A 2D slab of Pt2SSeTe2 (space group P3m1) (thickness of 3 layers) was studied in LDA (remark: doubtful), where its WF equals 5.27 eV.
Within PBEsol, the (11-20) surface of CdZnSSe (space group P3m1) (8.1 Å film) is found to have a computed bandgap energy of 1.96 eV. Experiment gives Cd0.5Zn0.5S0.5Se0.5 (wurtzite, P63mc) a band gap of 2.43 eV (film, 300 K, optical transmission).
A neutral C vacancy (next to 6 Hf) in Hf2TiC3 (space group P-3m1) (24-atom cell) was studied in PBE, where its density of states within about 0.4 eV of the Fermi energy equals 0.215 states/eV per atom.
Within optB88-vdW, the (11-20) facet of Ge2Se2SnTe (space group P3m1) (t_film = 8.3 Å) (remark: doubtful: it includes the strain energy of another functional's geometry) is found to have an E_surf of 0.37 J/m².
Within r2SCAN, the (001) surface of MoFe2B4 (space group Immm) (18.8 Å film) is found to have a density of states within about 0.2 eV of the Fermi energy of 0.381 states/eV per atom, a spin polarization around the Fermi energy of -43.40 % and a maximum local spin moment of 2.115 μB.
Within PBE, α-PtTi is found to have a density of states within about 0.4 eV of the Fermi energy of 1.032 states/eV per atom.
The (110) surface of chalcopyrite CuAlSe2 (space group I-42d) (3.9 Å film) was studied in PBEsol, where its computed direct band gap equals 2.489 eV. When bulk CuAlSe2 (I-42d) is measured, the band gap is 2.6 eV.
The (110) facet of Al2OsRh (space group Fm-3m) (t_film = 4.2 Å) was studied in r2SCAN+SOC, where its computed bandgap energy equals 0.00 eV.
A neutral phosphorus vacancy (V_P) (site 1 of 2) in LaO8P2Y (space group I-4m2) (36-atom supercell) was studied in r2SCAN, where its average outward movement of the atoms coordinating the defect site equals -0.291 Å and its maximum displacement of a host atom from its unrelaxed position equals 1.512 Å.
Within PBEsol, a film, in (001) orientation, of Fe (~9 Å thick, outermost Fe replaced by Cu) is found to have a magnetization M of 1.50 μB per atom.
A neutral boron vacancy (V_B) in B2Mn (space group P6/mmm) (24-atom supercell) was studied in revTPSS, where its density of states within about 0.4 eV of the Fermi energy equals 0.300 states/eV per atom, its total spin magnetic moment of the cell equals 0.000 μB and its maximum local spin moment equals 2.179 μB.
Bi2Se3 (space group Pnma) was studied in SevenNet-0 (machine-learned potential), where its cell volume per atom equals 30.4 Å³ per atom. Measurements on it find a volume of 28.11 Å³/atom (diffraction).